Simulation summary

InGa2Al2N5 (R3m)
functional: mBJ
me*: 0.29 mₑ

LaIn3 (Pm-3m)
functional: PW91
polycrystalline Poisson's ratio ν (Hill average): 0.276
longitudinal wave velocity of the polycrystalline aggregate: 3.328 km s⁻¹
aggregate shear-wave velocity VS: 1.851 km s⁻¹
Debye characteristic temperature from elastic data: 202.8 K
experimental value: Debye temperature = 168.5 K (calorimetric, from lattice specific heat above 20 K)

NbAs2 (niobium diarsenide) (C2/m), +0.5% uniaxial strain along [100]
functional: PET-OMat-S+D3(BJ) (machine-learned potential)
ΔE vs. the undeformed cell: 0.334 meV atom⁻¹
axial stress under uniaxial loading (tensile positive): 1.188 GPa

anhydrite (calcium sulfate)
functional: PBEsol
unit-cell parameter a: 6.994 Å
b: 6.183 Å
lattice parameter c: 7.003 Å
volumetric mass density: 2.986 g/cc
mean NN distance: 1.627 Å
minimum first-shell coordination distance d_min of Ca: 2.339 Å
experimental value: a = 6.97, b = 6.23, c = 6.98 Å (diffraction, on the paper's own axes), density = 2.93 g/cm³ (anhydrite, given as specific gravity)

nantokite (copper(I) chloride), +1.5% biaxial strain in the (110) plane, other dimensions held
functional: PBE
remark: without LO-TO splitting
top zone-centre optical mode: 117 1/cm
experimental value: unstrained CuCl (F-43m): highest zone-centre phonon = 166 cm⁻¹ (4.2 K, inelastic neutron scattering)

2H-silicon carbide (P63mc), -2.25% uniaxial strain along [11-20]
functional: WC
theoretical smallest valence-to-conduction band gap at the same k-point: 3.937 eV
experimental value: unstrained SiC (cubic, F-43m): smallest direct gap = 6.0 eV (300 K)

CoPd (R-3m)
functional: PBEsol
average volume per atom: 13 Å3/atom

MoNbO4 (Cmmm)
functional: PBEsol
average volume per atom: 11 Å3/atom

ScAlO3 (scandium aluminate) (C2/m)
functional: MACE-MPA-0+D3(BJ) (machine-learned potential)
lowest zone-center optical phonon frequency (negative if imaginary): 131.5 1/cm

beta-indium(III) selenide
functional: LDA
average volume per atom: 24 Å3/atom
experimental value: volume = 27.85 Å³/atom (diffraction)

cubic SbRb3
functional: r2SCAN
unit-cell parameter a: 8.851 Å
volumetric mass density: 3.622 g/cc
mean NN distance: 3.833 Å
experimental value: a = 8.84 Å (BiF3 type); SbRb3 (cubic): density = 3.64 g/cm³ (X-ray density)

Ga4PAsSb2 (R3m)
functional: PBEsol
enthalpy of formation: -0.2 eV per atom

Ge4Si3 (R3m), -1.2% biaxial strain in the (0001) plane
functional: PBEsol
ΔE vs. the undeformed cell: 4.112 meV atom⁻¹
average in-plane normal stress (+ tensile, − compressive): -2.456 GPa

RuCoSi2 (P21)
functional: r2SCAN
remark: doubtful: the average over energy may be far from the value at the Fermi level itself, and can even change the other way
electronic density of states near the Fermi level (within about 0.2 eV): 0.073 states/eV per atom
spin polarisation in the vicinity of the Fermi level: 34.78 %

IrMoO5 (Amm2), +1.6% biaxial strain in the (001) plane
functional: PBEsol
average volume per atom: 13 Å3/atom

SrTiO3 (R3m)
functional: PBEsol
theoretical smallest valence-to-conduction band gap at the same k-point: 2.441 eV
experimental value: SrTiO3 (cubic perovskite): smallest direct gap = 3.75 eV (Γ-Γ)

Sr2ZrTaO6 (P4/mmm), on the lattice of Ba2ZrTaO6
functional: r2SCAN
electronic density of states near the Fermi level (within about 0.2 eV): 0.204 states/eV per atom

Ta5Fe2Co3C5 (Pmmn)
functional: PBE
largest local magnetic moment (spin contribution): 0.640 Bohr magnetons

ReSTe (Pm)
functional: PBE
electronic density of states near the Fermi level (within about 0.4 eV): 0.338 states/eV per atom

MoSTe (R3m), -3% biaxial strain in the (0001) plane
functional: PBE+D3(BJ)
average volume per atom: 19 Å3/atom

W3ZrSe8 (Pmm2), -0.5% uniaxial strain along [001]
functional: GFN1-xTB (tight binding)
average volume per atom: 20 Å3/atom

Nb3RuCN2 (I4mm)
functional: PBEsol
enthalpy of formation: -0.7 eV per atom

HfTaAl3C4 (P-6m2), +1.6% uniaxial strain along [1-100]
functional: PBEsol
unit-cell parameter a: 3.328 Å
lattice parameter c: 21.60 Å
volumetric mass density: 7.912 g/cc
mean NN distance: 2.071 Å
minimum first-shell coordination distance d_min of Ta: 2.226 Å
distance from tantalum to the furthest atom in its first coordination sphere: 2.441 Å

Tl2Te5 (I4/m)
functional: LDA
elastic stiffness constant C44: 10.96 GPa
polycrystalline Poisson's ratio ν (Hill average): 0.239
longitudinal wave velocity of the polycrystalline aggregate: 2.375 km s⁻¹
aggregate shear-wave velocity VS: 1.391 km s⁻¹
Debye characteristic temperature from elastic data: 142.8 K